Calculated properties

AgNiO₂ (silver nickelate) [C2/c] by r2SCAN -> DOS near E_F (about ±0.2 eV) 0.148 states/eV per atom, spin polarization near the Fermi level 99.92 %, largest on-site spin moment 0.913 μB; vs expt.: AgNiO2 (2H delafossite, charge-ordered tripled cell, P6322): ordered moment 1.552 μB (for Ni, 4 K, neutron powder diffraction)
Mg₄Rh₅Ge(110) surface [P4/mmm], 8.6 Å thin film by BLYP -> DOS near E_F (about ±0.2 eV) 0.711 states/eV per atom
Co₂AlGe₂, (0001)-cut slab, ≈9-Å-thick layer, indices in the ordered crystal's lattice basis by rVV10 -> DOS near E_F (about ±0.2 eV) 0.474 states/eV per atom
ZnAl(110) surface [P4/mmm], 7.9 Å thin film by HSE06 (remark: doubtful) -> DOS near E_F (about ±0.2 eV) 0.283 states/eV per atom
Ti₄CuBi₂(101) surface [I4/mcm], 10.9 Å thin film by r2SCAN -> DOS near E_F (about ±0.2 eV) 1.195 states/eV per atom
Ru₂CoNiGe₄(010) surface [Cm], 5.6 Å thin film by HSE06 -> DOS near E_F (about ±0.2 eV) 0.284 states/eV per atom
La₃Bi₂S(112̄0) surface [P3̄m1], 8.9 Å thin film by r2SCAN -> DOS near E_F (about ±0.2 eV) 0.390 states/eV per atom
Ta2Pt4Ni3, (001) film, about 8 Å thick (on the ordered crystal's own axes), with Cu for the outermost Ni by r2SCAN -> DOS near E_F (about ±0.2 eV) 0.740 states/eV per atom
LaPt3Sb [I4mm], (100) surface, 10.4 Å film by r²SCAN+D3(BJ) -> DOS near E_F (about ±0.2 eV) 0.488 states/eV per atom
ScHf₄Rh₅(110) surface [P4/mmm], 4.6 Å thin film by r2SCAN -> DOS near E_F (about ±0.2 eV) 0.657 states/eV per atom
Mg5Pd4Ni [P4/mmm], (101) surface, 11.8 Å film by HISS (remark: doubtful) -> DOS near E_F (about ±0.2 eV) 0.310 states/eV per atom
WCr(110) surface [Pm3̄m], 10.6 Å thin film by LDA -> DOS near E_F (about ±0.2 eV) 0.936 states/eV per atom
Mg₃Y₂Sc [P4/mmm] by PBEsol -> DOS near E_F (about ±0.2 eV) 1.272 states/eV per atom, G_VRH 22.39 GPa, E_Hill 57.80 GPa, elastic modulus C11 56.51 GPa, elastic modulus C12 40.21 GPa, elastic modulus C13 40.81 GPa
BaCoTaO₅(110) surface [C2/c], 10.6 Å thin film by PBEsol -> DOS near E_F (about ±0.2 eV) 0.327 states/eV per atom, spin polarization near the Fermi level -99.96 %, largest on-site spin moment 2.714 μB
ZrNi₂Si₂(100) surface [P4/nmm], 7.6 Å thin film by r2SCAN -> DOS near E_F (about ±0.2 eV) 0.543 states/eV per atom
CaPtZnAl₂(100) surface [I4mm], 6.2 Å thin film by LDA -> DOS near E_F (about ±0.2 eV) 0.506 states/eV per atom
MgZrPdZn(110) surface [F4̄3m], 13.7 Å thin film by PBEsol -> DOS near E_F (about ±0.2 eV) 0.595 states/eV per atom
Sc3RhAl3Si2 [P-62m], (10-10) surface, 11.4 Å film by HSE06 -> DOS near E_F (about ±0.2 eV) 0.309 states/eV per atom
Mg₃Y₂Cu(101̄0) surface [P6₃/mmc], 15.2 Å thin film by SG4 -> DOS near E_F (about ±0.2 eV) 1.016 states/eV per atom
Sc₅Co(100) surface [C2/m], 15.2 Å thin film by r2SCAN -> DOS near E_F (about ±0.2 eV) 1.271 states/eV per atom
Ru₄NiAl₅(110) surface [P4/mmm], 8.4 Å thin film by PBEsol -> DOS near E_F (about ±0.2 eV) 0.771 states/eV per atom
Mg4Pt2Ag [R-3m], (10-11) surface, 11.5 Å film by LDA (remark: doubtful) -> DOS near E_F (about ±0.2 eV) 0.344 states/eV per atom
Li2OsCl6 [R-3], sheet, 2 layers by TM -> DOS near E_F (about ±0.2 eV) 0.634 states/eV per atom, spin polarization near the Fermi level -100 %, largest on-site spin moment 1.471 μB
MoCr2 [P63/mmc], (10-10) surface, 8.2 Å film by PBEsol -> DOS near E_F (about ±0.2 eV) 1.325 states/eV per atom
Au₄Al [Cmmm] by r2SCAN -> DOS near E_F (about ±0.2 eV) 0.270 states/eV per atom
ScRuPtSn(100) surface [I4̄m2], 8.6 Å thin film by optB88-vdW -> DOS near E_F (about ±0.2 eV) 0.481 states/eV per atom
ScNbGe, (001)-cut slab, ≈7-Å-thick layer, indices in the ordered crystal's lattice basis by BEEF-vdW -> DOS near E_F (about ±0.2 eV) 1.069 states/eV per atom
Ti2Ru3Ni2Al3 [C2/m] by LDA -> DOS near E_F (about ±0.2 eV) 0.575 states/eV per atom
Sr₃Mg₂(101) surface [P4/mmm], 12.3 Å thin film by r2SCAN (remark: doubtful) -> DOS near E_F (about ±0.2 eV) 0.923 states/eV per atom
YbNiAl [P-62m] by HSE06 -> DOS near E_F (about ±0.2 eV) 0.470 states/eV per atom
Sc₆Rh₅Ge(001) surface [Immm], 6.8 Å thin film by r²SCAN+rVV10 (remark: doubtful) -> DOS near E_F (about ±0.2 eV) 0.415 states/eV per atom
LaCoZn [P6̄2m] by optPBE-vdW -> DOS near E_F (about ±0.2 eV) 0.685 states/eV per atom